r2SCAN+rVV10 run on rhombohedral LiPaO3 (No. 161) finished: volume per atom = 13 Å³/atom
PBEsol run on tetragonal ordered Cd0.5Zn0.5S (No. 115) finished: band gap temperature coefficient near 300 K at fixed lattice = -0.318 meV/K, clamped-ion dielectric permittivity within GGA-PBEsol = 6.2, static dielectric constant (PBEsol) = 9.8, average polar phonon energy (PBEsol) = 37 meV
optB86b-vdW run on NbSeI (F-43m) finished: volume per atom = 26 Å³/atom; vs experiment: volume = 26.11 Å³/atom (diffraction)
r2SCAN run on cubic LaAu2Al (No. 225) finished: density = 10.55 g/cm3, cohesive energy = 4.23 eV per atom, total density of states (TDOS) at EF = 0.434 per eV per atom
r2SCAN+rVV10 run on Hg2O (P-3m1) finished: total magnetic moment per atom = 0.0 μ_B/atom
r2SCAN, averaged at 300 K run on SmMnSbO (P4/nmm) finished: average hole effective mass = 0.51 m_0
r2SCAN+U+rVV10 run on orthorhombic CrOBr (No. 59) finished: formation energy from the elements = -1.7 eV per atom
DD-r2SCANH with spin-orbit coupling run on monoclinic CsTlC4O4 (No. 8) finished: calculated band gap = 4.8 eV
anisotropic Eliashberg theory in PBEsol run on tetragonal ScRhGeH (No. 129) finished: anisotropic Eliashberg Tc = 1.3 K
r2SCAN run on tetragonal ZnGa2S4 (No. 111) finished: Wigner coherence term as a fraction of the total lattice thermal conductivity at 300 K (r2SCAN, Boltzmann transport) = 0.0 %, r2SCAN anisotropy ratio (max/min) of the lattice thermal conductivity κL at 300 K = 1.2, r2SCAN phonon thermal conductivity κph in the direction of poorest heat conduction at 300 K = 14.19 W m-1 K-1, mode-averaged phonon linewidth normalized by frequency at 300 K with the r2SCAN meta-GGA = 0.7 %, maximum directional lattice thermal conductivity at 300 K from the Boltzmann transport equation with r2SCAN = 16.75 W m-1 K-1, phonon mean free path at 50% cumulative lattice thermal conductivity at 300 K (BTE, r2SCAN) = 130.6 nm
r2SCAN, of the electrons alone, at long wavelengths run on monoclinic Sb3S4Cl (No. 4) finished: n_max − n_min = 0.943, index of refraction (n) = 3.061
r2SCAN+rVV10 run on tetragonal Fr2NaSbI6 (No. 87) finished: total magnetic moment per atom = 0.0 μ_B/atom